## ordered NiS₀.₅Te₀.₅ (R3m), (0001)-plane biaxial strain: -3.6%
PBE+D3(BJ) results
lattice parameter along the a axis: 3.447 Å
length of lattice vector c: 18.92 Å
crystal density: 7.088 g cm⁻³
mean distance to the closest neighbouring atom: 2.294 Å
min. Ni–1NN distance: 2.140 Å
longest Ni–neighbour distance in the first coordination sphere: 2.456 Å

## Co₃Pt₂Cu₃ (P4mm), (001)-plane biaxial strain: -3%
r2SCAN meta-GGA results
mean density of states in a window of roughly ±0.2 eV centred on EF: 0.627 states/eV per atom
spin polarisation of the electronic states near the Fermi level: -58.45 %
maximum site-projected spin moment: 2.044 μ_B

## NaBiS2 (I41/amd), +3% biaxial strain in the (001) plane, other dimensions held
DFT (PBEsol) results
directional harmonic mean hole mass ⟨1/mh*⟩⁻¹: 0.192 m_0
strain energy: 19.51 meV per atom
mean biaxial stress (tension positive): 4.159 GPa

## ordered PbSe₀.₂₅Te₀.₇₅ (P4/mmm)
DFT (PBEsol) results
lattice parameter along the a axis: 4.500 Å
length of lattice vector c: 12.74 Å
crystal density: 8.305 g cm⁻³
mean distance to the closest neighbouring atom: 3.141 Å

## VMoSSe₃ (P3m1), at the lattice parameters of TaMoSSe₃
DFT-LDA results
mean density of states in a window of roughly ±0.2 eV centred on EF: 0.403 states/eV per atom
spin polarisation of the electronic states near the Fermi level: -19.39 %
maximum site-projected spin moment: 0.591 μ_B

## ordered MnZr₀.₅Ti₀.₅O₃ (R3)
MACE-MPA-0 (machine-learned potential) results
bulk elastic modulus: 150 GPa

## In₂Pb (Fm3̄m)
revPBE+D3(BJ) results
average Fermi velocity: 7.920 10⁵ m/s

## Si2GeO6 (C2)
HSE06 hybrid DFT results
calculated minimum direct band gap: 6.884 eV

## rocksalt AgBr
r2SCAN meta-GGA results
mean atomic volume: 24.2 Å³ per atom
experiment: volume = 24.04 Å³/atom (diffraction)

## IrCo (R3̄m), (0001)-plane biaxial strain: -1%
DFT (PBEsol) results
(0001) out-of-plane strain: 0.493 %

## rutile GeO₂
r2SCAN meta-GGA results
mean atomic volume: 9.3 Å³ per atom
experiment: volume = 9.23 Å³/atom (diffraction)

## SmS (Fm3̄m)
HSE03 results
maximum site-projected spin moment: 5.623 μ_B

## In₄Ga₂AsSb₅ (P3m1)
r2SCAN meta-GGA results
mean atomic volume: 32.0 Å³ per atom

## Sr₂NbSnO₆ (I4/m)
revTPSS results
mean density of states in a window of roughly ±0.2 eV centred on EF: 0.194 states/eV per atom

## CsBiO₂ (R3̄m)
MACE-MPA-0 (machine-learned potential) results
C44: 23.34 GPa
isotropic Poisson ratio (VRH): 0.279
isotropic aggregate VP: 3.667 km s⁻¹
isotropic aggregate VS: 2.029 km s⁻¹
θD^el: 245.3 K

## PbBPF₁₀ (P6̄2m)
PET-MAD-S 1.6 (machine-learned potential) results
softest optical mode frequency at q = 0 (negative if unstable): -63.51 cm⁻¹

## Tl₃AsSe₃ (R3m), (101̄0)-plane biaxial strain: +2%
r2SCAN meta-GGA results
mean atomic volume: 30.6 Å³ per atom
experiment: unstrained Tl3AsSe3 (R3m): volume = 28.50 Å³/atom (diffraction)

## HfMoO₅ (C2/m), -2.4% uniaxial deformation along [100]
HSE06@PBE results
calculated minimum direct band gap: 3.761 eV

## Cd3Zn3C2Se2 (Cmm2)
DFT (PBE) results
remark: doubtful
mean density of states in a window of roughly ±0.2 eV centred on EF: 0.037 states/eV per atom

## Ru₄Pt₂NiAl₇ (P4mm), +2.4% uniaxial deformation along [110]
r2SCAN meta-GGA results
⟨ε⊥⟩: -0.557 %

## ScIn₂GaO₆ (R3)
DFT (PBEsol) results
me*: 0.27 m_0

## Cu2SeTe, sheet
r2SCAN meta-GGA results
calculated electronic band gap: 0.00 eV

## MgNi₂P (Pnma)
r2SCAN meta-GGA results
mean density of states in a window of roughly ±0.4 eV centred on EF: 0.366 states/eV per atom

## Ga4NAs3 (P3m1)
PBE+D4 results
mean atomic volume: 20.0 Å³ per atom